First-principles data

CaPuBr$_6$ (R$\bar{3}$, #148) was studied in HSE06, where its calculated bandgap equals 2.02 eV.

La$_2$Zr$_3$Ge$_4$ (P2$_1$/c, #14) was studied in r2SCAN, where its calculated bandgap equals 0.00 eV.

Within HSE06, Mg2SnSe4 (Pnma) is found to have a calculated bandgap of 2.37 eV.

K$_3$TlY$_2$O$_6$ (C2/m, #12) was studied in HSE06, where its calculated bandgap equals 3.44 eV.

Within HSE06, Sr4MgSi2N6 (Fddd) is found to have a calculated bandgap of 3.07 eV.

Within HSE06, CaLaAgTe3 (P21/m) is found to have a calculated bandgap of 1.20 eV.

Within r2SCAN, CaLaGaAl (F$\bar{4}$3m, #216) is found to have a calculated bandgap of 0.00 eV.

CaTbCuSe$_3$ (Cmcm, #63) was studied in HSE06 (remark: 4f levels left out), where its calculated bandgap equals 1.77 eV.

Within r2SCAN, YRe2 (P63/mmc) is found to have a calculated bandgap of 0.00 eV. Measurements on it find a band gap of 0 eV (C14, a metal, no gap).

PtPS (Pbcn, #60) was studied in r2SCAN+rVV10, where its calculated bandgap equals 1.77 eV.

SrHgPaBr$_6$ (P$\bar{3}$1c, #163) was studied in HSE06, where its calculated bandgap equals 2.61 eV.

CuPdOSe (P4/nmm, #129) was studied in HSE06, where its calculated bandgap equals 0.00 eV.

Within HSE06, Rb$_2$PaBr$_4$Cl$_2$ (C2/m, #12) is found to have a calculated bandgap of 3.32 eV.

Ni$_4$Ta$_2$O$_9$ (P$\bar{3}$c1, #165) was studied in HSE06, where its calculated bandgap equals 4.67 eV.

C$_4$H$_{17}$N$_2$O$_{12}$P$_3$Zn$_2$ (Pc, #7) was studied in r2SCAN+rVV10, where its calculated bandgap equals 5.30 eV.

Ca3ZnCoO6 (C2/c) was studied in HSE06, where its calculated bandgap equals 2.80 eV.

RbZn2NpCl8 (R-3) was studied in r2SCAN+U, where its calculated bandgap equals 2.88 eV.

Within r2SCAN, Sc3Zn2Al (P4/mmm) is found to have a calculated bandgap of 0.00 eV.

Within GW (G₀W₀@r2SCAN), orthorhombic SrSnO$_3$ (Pnma, #62) is found to have a calculated bandgap of 4.08 eV. Measurements on it find an optical gap of 4.06 eV (perovskite).

olivine MnFeSiO$_4$ was studied in r2SCAN+U, where its calculated bandgap equals 2.43 eV.

Within HSE06, Ca2YbSb2 (calcium ytterbium antimonide) (P-3m1) is found to have a calculated bandgap of 1.04 eV.

Within HSE06, Ca4SbAsBr2 (P2/m) is found to have a calculated bandgap of 1.63 eV.

Within HSE06, CrNbO$_4$ (P2/c, #13) is found to have a calculated bandgap of 3.50 eV. As measured, CrNbO4 (alloy, P42/mnm) has a band gap of 2.39 eV (UV-vis diffuse reflectance).

Within HSE06, Zn2(O2)F4 (C2/m) is found to have a calculated bandgap of 4.71 eV.